In6TeSe3S2, Bi substituting for S in a sheet, 1 in 6
functional: r²SCAN+D3(BJ)
remark: doubtful
E_vac − E_VBM: 5.93 eV

In3P2Sb in P3m1, (11-20) surface, 4.3 Å film
functional: LDA
E_vac − E_VBM: 5.26 eV

chalcopyrite CuGaSe2, (110) surface plane, 4.0 Å film
functional: PW91
E_vac − E_VBM: 5.52 eV

Pb3S2Se in C2/m, (100) surface plane, 12.9 Å film
functional: HSE06
E_vac − E_VBM: 5.00 eV

CsI3 in Pnma, (010) surface plane, 10.2 Å film
functional: LDA
E_vac − E_VBM: 5.81 eV

MoSTe in Cm, free-standing 2D crystal, 1 layer
functional: LDA
E_vac − E_VBM: 5.26 eV

ZrSSe in Imma, (110) surface, 10.7 Å film
functional: PBEsol
E_vac − E_VBM: 5.79 eV

InCu3O2 in R-3m, (0001) surface plane, 6.5 Å film
functional: PBEsol
E_vac − E_VBM: 4.86 eV

Cu2WP2Cl2, free-standing 2D crystal
functional: PBE
remark: doubtful
E_vac − E_VBM: 4.55 eV

HfSnO4 in Cmmm, (100) surface plane, 10.2 Å film
functional: LDA
E_vac − E_VBM: 7.57 eV

Sb4Se3S3 in P2/m, free-standing 2D crystal, 2 layers
functional: PBE+D3(BJ)
E_vac − E_VBM: 5.35 eV

Pb2SSe in P4/mmm, (110) surface plane, 6.0 Å film
functional: LDA
E_vac − E_VBM: 4.58 eV

SrBiSbO6 in P312, (11-20) surface, 5.4 Å film
functional: PBEsol
E_vac − E_VBM: 6.59 eV

MgTiO3, free-standing 2D crystal
functional: LDA
E_vac − E_VBM: 5.44 eV

CrTaO4 in Pmn21, (100) surface plane, 9.1 Å film
functional: PBEsol
E_vac − E_VBM: 4.99 eV

AuBr in P42/ncm, free-standing 2D crystal, 2 layers
functional: LDA
E_vac − E_VBM: 5.49 eV

MgTe in P63mc, (10-10) surface plane, 7.9 Å film
functional: HSE06@PBE
E_vac − E_VBM: 6.14 eV

Ta3N5 in Cmcm, (001) surface, 10.2 Å film
functional: RPBE
E_vac − E_VBM: 4.30 eV
observed: Ta3N5 (orthorhombic, Cmcm): ionisation energy 6.2 eV (nanostructure, UPS)

AlBAs2, (11-20)-oriented film, about 9 Å thick ({110} on the underlying cubic axes)
functional: PBEsol
E_vac − E_VBM: 4.95 eV

orthorhombic GeSe, free-standing 2D crystal, 1 layer
functional: PBE
E_vac − E_VBM: 4.48 eV
observed: GeSe (orthorhombic (GeS-type, Pnma)): ionisation energy 5.47 eV (photoemission)

InGaN2 in P3m1, (11-20) surface plane, 5.0 Å film
functional: HSE06@PBE
E_vac − E_VBM: 6.12 eV

1T-GeI2, free-standing 2D crystal, 2 layers
functional: rev-vdW-DF2
E_vac − E_VBM: 5.97 eV

theta-Al2O3, (001) surface plane, 21.7 Å film
functional: LDA
E_vac − E_VBM: 6.89 eV

Sb2TeSe2, free-standing 2D crystal
functional: PBEsol
E_vac − E_VBM: 5.03 eV

beta-Si3N4 in P63/m, (0001) surface plane, 7.3 Å film
functional: PBEsol
E_vac − E_VBM: 5.83 eV

SiO2 in Pna21, (100) surface plane, 12.7 Å film
functional: HSE06
E_vac − E_VBM: 8.02 eV
observed: SiO2 (amorphous): ionisation energy 9.4 eV

HfZrO4 in P21/c, (001) surface plane, 5.4 Å film
functional: HSE03
E_vac − E_VBM: 7.65 eV

B1 YN, (001) surface plane, 14.6 Å film
functional: PBEsol
E_vac − E_VBM: 3.28 eV

NaZnSb in P4/nmm, (100) surface plane, 8.8 Å film
functional: LDA
E_vac − E_VBM: 3.37 eV

In2SeS in P-3m1, free-standing 2D crystal, 3 layers
functional: LDA
remark: doubtful
E_vac − E_VBM: 5.91 eV

Na3AsS4 in I-43m, (001) surface plane, 17.5 Å film
functional: LDA
E_vac − E_VBM: 6.10 eV

TeSe5 in C2, (100) surface plane, 5.3 Å film
functional: PBEsol
E_vac − E_VBM: 5.81 eV